* wurtzite AlN (P63mc), under an applied pressure of 9 GPa: GW (G0W0 from PBEsol) theoretical bandgap energy 6.02 eV [experiment: AlN (2H, P63mc) at ambient pressure: band gap = 6.2 eV (direct)]
* Ge5S2Se3 (C2/m): DFT (PBEsol) atomic volume 20.5 Å³ per atom
* heazlewoodite-type Ni3Se2: r2SCAN meta-GGA atomic volume 14.9 Å³ per atom [experiment: volume = 15.22 Å³/atom (diffraction)]
* NbSe2, sheet, +2.4% biaxial strain in its plane: PET-MAD-S 1.6 (machine-learned potential) lowest optical phonon frequency at Γ (imaginary shown as negative) 105.3 cm^-1
* NaCl-type CsH: DFT (PBEsol) calculated density 3.649 g/cm³, mean NN distance 3.123 Å, a-axis length 6.247 Å, mean H-site bond distance (CN = 6) 3.123 Å [experiment: density = 3.41 g/cm³ (rock salt, X-ray density), a = 6.39 Å (rock salt)]
* VTlC2 (R3m): HSEsol theoretical minimum vertical band gap 1.085 eV
* CuEuP (P63/mmc): DFT (PBE) atomic volume 19.5 Å³ per atom
* PbCaW2S6 (P4/mmm): DFT-LDA (remark: doubtful: it includes the strain energy of another functional's geometry) formation enthalpy -0.63 eV per atom
* Sn2InAgLi4 (R-3m): PET-OMat-S (machine-learned potential) (remark: without LO-TO splitting) top zone-centre optical mode 329 cm^-1
* TiO2 (Fd-3m), under an applied pressure of 3 GPa: DFT (PBE) lowest optical phonon frequency at Γ (imaginary shown as negative) -98.49 cm^-1, average high-frequency dielectric constant 3.196, zero-frequency electronic refractive index (directional average) 1.788, n_e − n_o 0.000 [experiment: TiO2 (anatase, I41/amd) at ambient pressure: refractive index = 2.5; TiO2 (phase not stated) at ambient pressure: size of the birefringence = 0.287 (single crystal); TiO2 (rutile, P42/mnm) at ambient pressure: electronic permittivity = 7.37 (weighted mean over directions)]
* B2NP (R3m), +3% biaxial strain in the (0001) plane: SevenNet-0 (machine-learned potential) lowest optical phonon frequency at Γ (imaginary shown as negative) 268.6 cm^-1
* LaMn2SbBi (P3m1): MACE-MPA-0 (machine-learned potential) elastic constant C44 14.20 GPa
* ZrNbS2Te2, freestanding sheet: r2SCAN meta-GGA a-axis length 3.642 Å, unit-cell parameter b 6.383 Å, mean NN distance 2.615 Å, vertical distance between the top and bottom atoms 3.822 Å, d_min(Zr–first shell) 2.557 Å, longest Zr bond length in the first coordination shell 2.557 Å
* Zr2SrBaO6 (Amm2), under biaxial strain of +3% in the (001) plane: DFT (PBEsol) longest Zr bond length in the first coordination shell 2.174 Å, strain perpendicular to the (001) plane -2.186 %
* Ga13Ge2 (R-3m): r2SCAN meta-GGA formation enthalpy 0.05 eV per atom
* CuPt3 (Pmmm), under an applied pressure of 10 GPa: MEAM (force field) atomic volume 13.9 Å³ per atom